Calculated properties

As measured, GaS (P63/mmc) has a volume of 21.57 Å³/atom (diffraction). Within PBE+D3(BJ), GaS [R3m] is found to have a volume of 21.4 Å³ per atom. Within DFT (LDA), GaAlN2 [P3m1] is found to have a volume of 10.7 Å³ per atom. Within DFT-r2SCAN, a two-dimensional (2D) nanosheet of ordered W0.5Mo0.5S2 (on the lattice of WMoSe4) is found to have a calculated smallest direct gap of 1.388 eV. InBSb2 [P-4m2] was studied in PET-OMAD-S (machine-learned potential) (remark: without LO-TO splitting), where its highest zone-center phonon frequency equals 490 cm⁻¹. Within DFT (LDA), BaAl2HfO6 [P4/mmm] (remark: doubtful: it includes the strain energy of another functional's geometry) is found to have a formation energy of -3.23 eV per atom. orthorhombic Cr2PBr2I [No. 25] (spins ferromagnetic) was studied in rev-vdW-DF2, where its net magnetic moment equals 1.00 μB per atom. Within DFT-PBEsol, monoclinic CdPd2Pt [No. 12] (+2.25% biaxial strain in the (100) plane, other dimensions held) is found to have a density of states within about 0.2 eV of the Fermi level of 0.896 states/eV per atom, a mean Fermi velocity of 3.138 10⁵ m/s and a mean in-plane stress, positive in tension of 7.784 GPa. hexagonal Nb2TaN3 [No. 187] was studied in MACE-MPA-0 (machine-learned potential), where its volume equals 10.9 Å³ per atom. Experimentally, PbSe (Fm-3m) has a volume of 28.71 Å³/atom (diffraction). Within DFT-r2SCAN, rock-salt lead selenide is found to have a volume of 29.4 Å³ per atom. orthorhombic AuCoNbLa [No. 38] was studied in DFT-r2SCAN, where its density of states within about 0.2 eV of the Fermi level equals 0.779 states/eV per atom and its mean Fermi velocity equals 3.309 10⁵ m/s. Within HSE06@PBE, rhombohedral SnCdS2 [No. 160] is found to have a calculated smallest direct gap of 1.421 eV. When SrZrO3 (Pnma) at ambient pressure is measured, the volume is 13.79 Å³/atom (diffraction). Within DFT-PBEsol, cubic SrZrO3 [Pm-3m] (at 5 GPa) is found to have a volume of 13.8 Å³ per atom.